Computed values

| compound | symmetry | case | functional | remark | result | measured |
|---|---|---|---|---|---|---|
| V3O2N | P4/mmm | - | DFT-PBE | - | ρ 5.48 g/cm3; energy above the lowest-energy combination of other phases 154 meV per atom; cohesive energy 6.18 eV per atom; density of states at the Fermi level 0.24 per eV per atom | - |
| BaTiO3 | I-43m | - | hybrid DFT (HSE06) | - | theoretical min. direct gap 3.71 eV | BaTiO3 (P4mm): smallest direct gap = 3.05 eV (298 K, optical absorption) |
| double perovskite Ba2ZnOsO6 | - | - | DFT (r2SCAN) | - | formation enthalpy -2.15 eV per atom | - |
| ScTi2Se4 | C2/m | - | DFT (r2SCAN) | - | magnetic moment per atom 0.33 Bohr magnetons per atom | - |
| SmAg3In2 | R3m | - | DFT (r2SCAN) | 4f moments left out | magnetic moment per atom 0.00 Bohr magnetons per atom | - |
| Cs3NiO4 | I-42m | - | r2SCAN+U | - | highest magnetic moment on any atom 2.09 μ_B; magnetization 0.00 T; energy change from FM to the most stable non-FM ordering -2.2 meV per magnetic atom | - |
| LuAlO3 | P6_3/mmc | - | hybrid DFT (HSE06) | - | theoretical energy band gap 5.27 eV | - |
| MnFeScO4 | Imma | - | hybrid DFT (HSE06) | - | formation enthalpy -2.53 eV per atom | - |
| La2MnMoO6 | P2_1/c | u: 4.9, double counting: following, kelvin: 600 | PBEsol+DMFT at 600 K with U = 4.9 eV, paramagnetic | - | energy gap from paramagnetic DMFT 0.3 eV; largest long-lived local moment along one axis in paramagnetic DMFT 4.7 μ_B; largest equal-time local moment along one axis in DMFT 4.77 μ_B | - |
| LaCo2As2 | P4/nmm | - | DFT-PBE | - | average volume per atom 16.9 Å³ per atom | LaCo2As2 (I4/mmm): volume = 17.21 Å³/atom (298 K, diffraction) |
| TlCuFeSe2 | I-4m2 | - | DFT (r2SCAN) | - | magnetic moment per atom 0.00 Bohr magnetons per atom | - |
| RbZn4SbAs2 | P4mm | - | DFT (r2SCAN) | - | theoretical energy band gap 0.00 eV | - |